Computed values

With GGA-PBEsol, we obtain for cubic RuMoSi [F$\bar{4}$3m, cubic] (remark: without LO-TO splitting) a top zone-centre optical mode of 315 cm^-1. Calculations on L12 scandium trialuminide (+2.4% equibiaxial strain in (111), other strain components zero) with GGA-PBEsol yield an average nearest-neighbour interatomic distance of 2.902 Å, a shortest bond length from Sc to its first coordination sphere of 2.902 Å and a distance from Sc to its farthest first-shell neighbor of 2.948 Å. With DFT-LDA, we obtain for tetragonal ZnHg$_{2}$Te$_{3}$ [I$\bar{4}$m2, tetragonal] an enthalpy of formation of -0.18 eV per atom. Calculations on tetragonal Cu$_{2}$AgNi [I4/mmm, tetragonal] with GGA-PBEsol yield an enthalpy of formation of 0.13 eV per atom. With GGA-PBE, we obtain for B1 strontium monosulfide a computed energy gap of 2.55 eV. When SrS (Fm-3m) is measured, the band gap is 4.1 eV (298 K). Calculations on ThCr2Si2-type Pd$_{2}$BaAs$_{2}$ with TPSS yield an electronic DOS in a window of about ±0.2 eV centered on the Fermi energy of 0.447 states/eV per atom. Calculations on PdTe2 [P-3m1] with r2SCAN meta-GGA yield a lowest optical-branch frequency at the BZ center (negative for an imaginary mode) of 71.69 cm^-1, a basal-plane ρ$_{e}$-ph at 300 K of 22.27 micro-ohm cm, a ρ$_{ph}$(300 K) along c of 26.72 micro-ohm cm, an e-ph coupling constant of 0.573 and an electron mean free path at 300 K of 6.760 nm. When it is measured, the resistivity is 24 μΩ cm (hexagonal layered P-3m1, single crystal, in the basal plane, 300 K, four-probe electrical resistivity), the resistivity is 23 μΩ cm (single crystal, 295 K, electrical transport) and the electron–phonon coupling constant is 0.572 (by McMillan's formula, McMillan equation). Calculations on cubic Mo$_{3}$Cr [Fm$\bar{3}$m, cubic] with PET-OMAD-S (machine-learned potential) yield a bulk modulus K of 256 GPa. With GGA-PBE, we obtain for antifluorite Li2S [Fm-3m] (remark: without LO-TO splitting) a top zone-centre optical mode of 373 cm^-1. Experimentally, Li2S (Fm-3m) has a highest zone-centre phonon of 373 cm⁻¹ (powder, Raman spectroscopy). Calculations on Sc2CuAu [P4/mmm] with GGA-PBEsol yield a bulk modulus K of 109 GPa. Calculations on tetragonal lanthanum disilicide (LaSi$_{2}$) [I4/mmm, tetragonal] with GGA-PBEsol (remark: without LO-TO splitting) yield a top zone-centre optical mode of 478 cm^-1. With HSE06 hybrid DFT, we obtain for Li3Sb [Fm-3m] a computed energy gap of 1.27 eV. In the lab, Li3Sb (Fm-3m) shows a band gap of 1.25 eV (β). Calculations on rhombohedral AlBNP [R3m, rhombohedral] with GGA-PBEsol yield a volume per atom of 11.4 Å³ per atom. With vdW-DF-C09, we obtain for rock salt barium monoselenide [Fm$\bar{3}$m, cubic] (uniaxial strain ∥ [110]: -1.5%) a hole effective mass (harmonic mean over directions) of 0.491 m₀, an E$_{strain}$ of 1.243 meV/atom and a longitudinal stress in uniaxial tension (+) or compression (−) of -0.746 GPa. With PET-OMAD-S (machine-learned potential), we obtain for chalcopyrite zinc tin diarsenide [I$\bar{4}$2d, tetragonal] (remark: without LO-TO splitting) a top zone-centre optical mode of 240 cm^-1. With HSE06 hybrid DFT, we obtain for half-Heusler ScNiSb [F-43m] (+0.75% biaxial strain in the (001) plane) a computed energy gap of 0.36 eV. Measurements on unstrained ScNiSb (F-43m) find a band gap of 0.38 eV (Arrhenius fit of resistivity). With rev-vdW-DF2, we obtain for rhombohedral ordered GeS$_{0.5}$Te$_{0.5}$ [R3m, rhombohedral] (+1.5% equibiaxial strain in (0001), other strain components zero) an average nearest-neighbour interatomic distance of 2.727 Å, a shortest bond length from S to its first coordination sphere of 2.624 Å and a distance from S to its farthest first-shell neighbor of 2.624 Å. Calculations on tetragonal ordered HfSi$_{0.25}$Ge$_{0.75}$S [I$\bar{4}$2m, tetragonal] with PET-OMAD-S (machine-learned potential) yield a transverse sound velocity v$_{t}$ of the polycrystalline aggregate of 2.914 km/s and a θ$_{D}$^el of 376.9 K. Calculations on IrO2 [P42/mnm] with DFT-LDA yield an electronic DOS in a window of about ±0.2 eV centered on the Fermi energy of 0.467 states/eV per atom. Calculations on antifluorite dilithium selenide with RPBE yield an effective mass of electrons of 0.38 m₀. With GGA-PBEsol, we obtain for MoB2 [P63/mmc] (remark: without LO-TO splitting) a top zone-centre optical mode of 771 cm^-1. With GW (G0W0 from PBE), we obtain for cubic potassium bromide (KBr) [Fm$\bar{3}$m, cubic] (in the RbBr lattice) a computed energy gap of 6.82 eV. Measurements on unstrained KBr (Fm-3m) find a band gap of 7.4 eV. Calculations on berndtite (stannic sulfide) [P$\bar{3}$m1, trigonal] (+2% equibiaxial strain in (0001), other strain components zero) with r²SCAN+D3(BJ) yield an effective mass of electrons of 0.45 m₀. Calculations on hexagonal Cu$_{6}$RhPt [P$\bar{6}$m2, hexagonal] with r2SCAN meta-GGA yield an enthalpy of formation of -0.04 eV per atom. With GGA-PBEsol, we obtain for beta-LiAl [Fd-3m] (at 10 GPa) a volume per atom of 13.6 Å³ per atom. Calculations on TiNbB [P3m1] with GGA-PBE yield a computed energy gap of 0.00 eV. Calculations on Ca3Ag [Pm-3m] with r2SCAN meta-GGA (remark: doubtful: it includes the strain energy of another functional's geometry) yield a mixing energy relative to Ca and Ag in the Fm$\bar{3}$m structure of -2.128 meV/atom. With GGA-PBEsol, we obtain for rhombohedral yttrium hypocarbide (Y$_{2}$C) [R$\bar{3}$m, rhombohedral] (at 6 GPa) a ρ$_{0λ}$ within the basal plane of 13.66 10⁻¹⁶ Ω m² and a (ρλ)_c of 24.21 10⁻¹⁶ Ω m². With revPBE, we obtain for gamma-TiAl [P4/mmm] (+1.5% biaxial strain in the (001) plane) a lowest optical-branch frequency at the BZ center (negative for an imaginary mode) of 262.0 cm^-1. Calculations on AlBN2 [P3m1] (-2.25% uniaxial strain along [1-100]) with GW (G0W0 from PBE) yield a computed energy gap of 5.41 eV. With PBE+D3(BJ), we obtain for AgAlSi [P4/nmm] an electronic DOS in a window of about ±0.2 eV centered on the Fermi energy of 0.279 states/eV per atom. Calculations on tetragonal W$_{2}$PbBaO$_{8}$ [I$\bar{4}$, tetragonal] with DFT-LDA yield a volume per atom of 14.9 Å³ per atom.